DFT results

Calculations on Cu4 Nb1 [I4/m] with r²SCAN yield an atomic volume of 12.8 Å³/atom. Calculations on Au2 S4 Sc2 Sn1 [Cm] with r²SCAN+rVV10 yield an atomic volume of 20.6 Å³/atom. With r²SCAN+rVV10, we obtain for K2 Nb1 Se3 [C2/m] an atomic volume of 27.2 Å³/atom. Calculations on Ag1 In1 S2 [R3m] with r²SCAN yield an atomic volume of 21.9 Å³/atom. As measured, Ag1 In1 S2 (R-3m) has a volume of 19.76 Å³/atom (diffraction).